DFT results

We ran HSE06@PBE on a nanosheet of AgNO₂ in Imm2, #44 (1L) and found that its CBM depth below vacuum is 4.6 eV.

We ran PBE0 on a neutral Nb vacancy (site 4 of 4) in TaNb2P3 in Cm (36-atom cell) and found that its theoretical HOMO-LUMO gap is 0.000 eV.

When Zn₃CdS₄ in P3m1, #156 is calculated with GGA-PBEsol, the length of lattice vector a is 3.858 Å and the lattice parameter c is 25.49 Å.

When the (110) facet of IrLaP in I4₁md, #109 (8.7 Å thick film) is calculated with r2SCAN+D3(BJ)-ATM, the theoretical energy gap is 0.0 eV. When bulk IrLaP (I41md) is measured, the band gap is 0 eV (a metal, no gap).

When a sheet of Ga2TeSe in P3m1 (3 layers) is calculated with HSE06@PBE, the theoretical energy gap is 1.2 eV. As measured, GaTe0.5Se0.5 (alloy, monoclinic, C2/m) has a band gap of 1.8 eV (nanostructure, photoluminescence).

When half-Heusler NiTiSi is calculated with GGA-PBE, the K0 is 156 GPa.

We ran r²SCAN on neutral interstitial Ba (Baᵢ) in orthorhombic BaBr₂ in Pnma, #62 (24-site supercell, μ_Br at the Br-rich limit) and found that its E_f is 10.9 eV.

We ran rev-vdW-DF2 on PbInNb₆ in Pm3̄, #200 and found that its atomic volume is 19 Å³/atom.